At the MACE-MPA-0+D3(BJ) (machine-learned potential) level, BiSbAlS4Br in Cm (-2.4% biaxial strain in (001), no Poisson relaxation) (remark: without LO-TO splitting) shows a maximum zone-center phonon frequency (no LO-TO splitting) of 354 1/cm.
At the rigid-ion Morse (force field) level, MgCaO2 in R-3m shows an atomic volume of 11.5 Å^3/atom.
At the DFT (PBEsol) level, SrGaAlTe2S2 in Pnc2 shows a S-wave velocity of the polycrystalline material of 1.829 km/s and an elastic Debye temperature θD of 200.9 K.
At the r2SCAN meta-GGA level, Sr2NiCuSb2 in P-6m2 (+2.4% biaxial strain in the (0001) plane, other dimensions held) shows a lowest optical-branch frequency at the BZ center (negative for an imaginary mode) of 58.34 1/cm.
According to r²SCAN+rVV10, Zr3S2Se4 in P-3m1 has an E_f of -1.67 eV atom⁻¹.
According to r²SCAN+SOC, PtCu2Al in P4/mmm (remark: doubtful: it includes the strain energy of another functional's geometry) has an E_f of -0.49 eV atom⁻¹.
At the MS0 level, Ir2AlGa in Fm-3m shows an atomic volume of 13.4 Å^3/atom.
At the PBEsol+DMFT level, stannite Cu2MnSnS4 in I-42m (+1.5% biaxial strain in the (110) plane, other dimensions held) shows a maximum long-time d-shell magnetic moment in the paramagnetic phase of 4.497 μ_B and a largest equal-time local magnetic moment of any d shell of 4.542 μ_B.
At the HSE06 hybrid DFT level, Ba2RuZnO6 in Fm-3m (+2% uniaxial strain along [111], other dimensions held) (remark: not the ground state; doubtful: the run may have ended in a false, metastable or unconverged electronic or spin state) shows a theoretical band gap of 0.00 eV.
At the PET-OMat-S (machine-learned potential) level, WNiPt3 in Cm shows a S-wave velocity of the polycrystalline material of 2.274 km/s and an elastic Debye temperature θD of 310.3 K.
According to PET-MAD-S 1.6 (machine-learned potential), Ti2Ru3P2 in R3m has an elastic modulus C44 of 78.53 GPa, a ν_VRH of 0.316, a longitudinal acoustic velocity (polycrystalline average) of 6.299 km/s, a S-wave velocity of the polycrystalline material of 3.270 km/s and an elastic Debye temperature θD of 449.5 K.
According to PET-MAD-S 1.6 (machine-learned potential), KMg4Bi3 in R-3m has an E_f of -0.48 eV atom⁻¹.
According to DFT (PBEsol), BaRh2GaAs in I4mm (+1% biaxial strain in (100), no Poisson relaxation) has a lowest optical-branch frequency at the BZ center (negative for an imaginary mode) of 89.87 1/cm.
At the HSE06 hybrid DFT level, In2SbP in P-4m2 (remark: doubtful: it includes the strain energy of another functional's geometry) shows a formation energy referenced to the F-43m phases of InP and InSb of 57.21 meV atom⁻¹.
At the r2SCAN meta-GGA level, AgZrZn2 in Amm2 shows an E_f of -0.13 eV atom⁻¹.
At the optB88-vdW level, In2ZrF6 in P-3m1 (biaxially strained by -3.6% in the (0001) plane) shows an atomic volume of 16.8 Å^3/atom.
According to r2SCAN meta-GGA, Li2Tl2STe3 in C2 has an average electron effective mass of 0.20 m₀.
According to r2SCAN meta-GGA, SrCu2Al3 in P6/mmm (on the lattice of SrAg2Al3) has a basal-plane ρe-ph at 300 K of 17.22 μΩ-cm, a phonon-limited resistivity along the c axis at 300 K of 13.14 μΩ-cm, an electron-phonon interaction constant lambda of 0.378 and a 300 K electron mean free path of 10.47 nm.
Measurements on Si0.75Ge0.25 (diamond-type random alloy, Fd-3m) find a highest zone-centre phonon of 502 cm⁻¹ (film, 300 K, Raman scattering). At the DFT (PBEsol) level, GeSi3 in P-4m2 (at 2 GPa) (remark: without LO-TO splitting) shows a maximum zone-center phonon frequency (no LO-TO splitting) of 499 1/cm.
According to PET-OMat-S (machine-learned potential), GaBP2 in P-4m2 (-1.6% uniaxial strain along [100]) has an atomic volume of 15.8 Å^3/atom.
At the r2SCAN meta-GGA level, PbGe2Te3 in Cm (biaxially strained by -1% in the (001) plane) (remark: doubtful) shows a static dielectric constant ε0 of 47.1.
According to r2SCAN meta-GGA, BaSrZrNbO6 in F-43m has an E_f of -3.32 eV atom⁻¹.
At the MN15-L level, CdScSbTe in R3m shows an average electron effective mass of 0.54 m₀.
In experiments on SnTe (Fm-3m), a = 6.313 Å (fcc, 298 K) and the density is 6.5 g/cm³ (cubic, 298 K). At the DFT (PBEsol) level, rock-salt tin(II) telluride in Fm-3m shows a unit-cell edge length a of 6.267 Å, a crystal density of 6.646 g/cm3, an average nearest-neighbor distance of 3.134 Å and an average bond length from Sn to its 6 closest atoms of 3.134 Å.
At the DFT (PBEsol) level, Ga2Al3Sb5 in C2 shows a bulk elastic modulus of 53 GPa.
At the DFT-LDA level, Al2S2Se in I41md shows a bulk elastic modulus of 31 GPa.
At the LAK level, MoAl2 in Cmmm shows an average DOS within approximately ±0.2 eV of the Fermi level of 0.689 states/eV per atom.
At the DFT (PBEsol) level, MgNbPt2 in P4/mmm shows a bulk elastic modulus of 178 GPa.
At the DFT (PBEsol) level, Ga2AlB2As5 in R3m shows a bulk elastic modulus of 86 GPa.
According to rVV10, Hf4ZrS5Se5 in P3m1 (remark: doubtful: the gap is so narrow that the bands may be inverted) has an average electron effective mass of 0.63 m₀.
According to PET-OMAD-S (machine-learned potential), Zn2AlPN4 in I-4 has an E_f of -0.80 eV atom⁻¹.
At the WC level, MgTiCuZn in F-43m shows an atomic volume of 14.7 Å^3/atom.